DFT results

CaCl2-type CaBr2 in Pnnm
functional: PET-OMAD-S (machine-learned potential)
G<sub>H</sub>: 10.04 GPa
VRH Young's modulus: 25.87 GPa
ν (Hill average): 0.288
longitudinal wave speed c<sub>L</sub> in a polycrystal: 3.120 km/s
shear sound speed (polycrystalline): 1.703 km/s
Debye temperature from elastic constants: 178.2 K

hexagonal close-packed Ru
functional: PET-OMAD-S (machine-learned potential)
G<sub>H</sub>: 191.7 GPa
VRH Young's modulus: 480.9 GPa
single-crystal elastic constant C11: 583.1 GPa
single-crystal elastic constant C12: 177.1 GPa
single-crystal elastic constant C13: 194.7 GPa
single-crystal elastic constant C33: 635.9 GPa
lab value: shear modulus 172.7 GPa, Young's modulus 414 GPa (annealed), C11 576.3 GPa (hexagonal, single crystal, 293 K, ultrasonic), C12 188 GPa (hexagonal, single crystal, 298 K), C13 168 GPa, C33 640.5 GPa

cubic Ga<sub>2</sub>Au in Fm-3m
functional: PET-OMAD-S (machine-learned potential)
G<sub>H</sub>: 11.72 GPa
VRH Young's modulus: 33.59 GPa
single-crystal elastic constant C11: 92.97 GPa
single-crystal elastic constant C12: 80.07 GPa
single-crystal elastic constant C44: 17.46 GPa
ν (Hill average): 0.434

rhombohedral ZnBeSeTe in R3m, -2% biaxial strain in the (0001) plane
functional: DFT (PBEsol)
G<sub>H</sub>: 35.30 GPa
VRH Young's modulus: 90.89 GPa
single-crystal elastic constant C11: 126.7 GPa
single-crystal elastic constant C12: 47.85 GPa
single-crystal elastic constant C13: 38.51 GPa

hexagonal InCuAg<sub>2</sub> in P-6m2
functional: PET-OMAD-S (machine-learned potential)
G<sub>H</sub>: 32.09 GPa
VRH Young's modulus: 86.49 GPa
single-crystal elastic constant C11: 129.8 GPa
single-crystal elastic constant C12: 82.86 GPa
single-crystal elastic constant C13: 70.76 GPa
single-crystal elastic constant C33: 142.9 GPa

Sr4TeS3 in Pm-3m
functional: PET-OMAD-S (machine-learned potential)
G<sub>H</sub>: 28.78 GPa
VRH Young's modulus: 71.55 GPa
ω<sub>max</sub>(Γ) of the simulation cell: 194.4 1/cm
mixing energy relative to SrS and SrTe in the Fm-3m structure: 80.21 meV per atom
ν (Hill average): 0.243
longitudinal wave speed c<sub>L</sub> in a polycrystal: 4.557 km/s

tetragonal CdMgSe<sub>2</sub> in P-4m2
functional: DFT (PBEsol)
G<sub>H</sub>: 15.02 GPa
VRH Young's modulus: 40.94 GPa
single-crystal elastic constant C11: 75.74 GPa
single-crystal elastic constant C12: 31.53 GPa
single-crystal elastic constant C13: 43.93 GPa

B2 PdBe
functional: PET-OMAD-S (machine-learned potential)
G<sub>H</sub>: 66.62 GPa
VRH Young's modulus: 177.3 GPa
single-crystal elastic constant C11: 238.9 GPa
single-crystal elastic constant C12: 142.2 GPa
single-crystal elastic constant C44: 82.56 GPa
ν (Hill average): 0.331

face-centered cubic Pt
functional: PET-MAD-S 1.6 (machine-learned potential)
G<sub>H</sub>: 29.00 GPa
VRH Young's modulus: 83.25 GPa
single-crystal elastic constant C11: 242.2 GPa
single-crystal elastic constant C12: 201.1 GPa
single-crystal elastic constant C44: 36.51 GPa
ν (Hill average): 0.435
lab value: shear modulus 63.12 GPa (298 K, quasi-isotropic), Young's modulus 169 GPa (resonance), C11 346.7 GPa (fcc, 298 K), C12 250.7 GPa (fcc, 298 K), C44 77 GPa (extrapolated to 0 K), Poisson's ratio 0.39 (298 K)

tetragonal Al<sub>2</sub>RhIr in P4/mmm
functional: MACE-MPA-0 (machine-learned potential)
G<sub>H</sub>: 106.5 GPa
VRH Young's modulus: 276.8 GPa
single-crystal elastic constant C11: 381.3 GPa
single-crystal elastic constant C12: 128.4 GPa
single-crystal elastic constant C13: 175.1 GPa
single-crystal elastic constant C33: 348.1 GPa

HfNiSi in F-43m
functional: PET-OMAD-S (machine-learned potential)
G<sub>H</sub>: 83.21 GPa
VRH Young's modulus: 212.2 GPa
single-crystal elastic constant C11: 277.2 GPa
single-crystal elastic constant C12: 97.27 GPa
single-crystal elastic constant C44: 78.97 GPa
ν (Hill average): 0.275

monoclinic B<sub>2</sub>NP in Cm
functional: DFT-LDA
G<sub>H</sub>: 105.4 GPa
VRH Young's modulus: 268.1 GPa
ν (Hill average): 0.272
longitudinal wave speed c<sub>L</sub> in a polycrystal: 10.78 km/s
shear sound speed (polycrystalline): 6.032 km/s
Debye temperature from elastic constants: 942.4 K

tetragonal ZrCo<sub>2</sub>Si<sub>2</sub> in I4/mmm
functional: PET-OMAD-S (machine-learned potential)
G<sub>H</sub>: 106.7 GPa
VRH Young's modulus: 267.8 GPa
single-crystal elastic constant C11: 292.4 GPa
single-crystal elastic constant C12: 127.1 GPa
single-crystal elastic constant C13: 119.3 GPa
single-crystal elastic constant C33: 322.6 GPa

hcp Y in P6<sub>3</sub>/mmc, at 4 GPa
functional: PET-OMAD-S (machine-learned potential)
G<sub>H</sub>: 22.30 GPa
VRH Young's modulus: 57.75 GPa
single-crystal elastic constant C11: 74.34 GPa
single-crystal elastic constant C12: 29.37 GPa
single-crystal elastic constant C13: 33.85 GPa
single-crystal elastic constant C33: 80.15 GPa
lab value: Y (P63/mmc) at ambient pressure: shear modulus 25.6 GPa (298 K), C33 76.9 GPa (295 K, measured values compiled by Hearmon); Y (hcp, P63/mmc) at ambient pressure: Young's modulus 66.3 GPa (production-grade metal), C13 21 GPa (single crystal, 350 K); Y (hexagonal, P63/mmc) at ambient pressure: C11 77.9 GPa (single crystal, 298 K, adiabatic), C12 28.5 GPa (single crystal, 298 K, adiabatic)

trigonal AlInAsSb in P3m1
functional: DFT (PBEsol)
G<sub>H</sub>: 26.35 GPa
VRH Young's modulus: 68.05 GPa
single-crystal elastic constant C11: 92.77 GPa
single-crystal elastic constant C12: 39.39 GPa
single-crystal elastic constant C13: 28.38 GPa
single-crystal elastic constant C33: 111.2 GPa

hexagonal PbS in P6<sub>3</sub>/mmc
functional: DFT (PBEsol)
G<sub>H</sub>: 26.50 GPa
VRH Young's modulus: 68.93 GPa
energy relative to the rock-salt phase: 64.46 meV per atom
ν (Hill average): 0.300
longitudinal wave speed c<sub>L</sub> in a polycrystal: 3.485 km/s
shear sound speed (polycrystalline): 1.861 km/s
lab value: PbS (Fm-3m): Young's modulus 70.2 GPa (300 K, ultrasonic pulse-echo), Poisson's ratio 0.267 (treated as isotropic solid), longitudinal speed of sound 3.75 km/s (298 K), transverse speed of sound 1900 m/s (300 K, ultrasonic pulse-echo); PbS (galena, Fm-3m): shear modulus 32.6 GPa (293 K)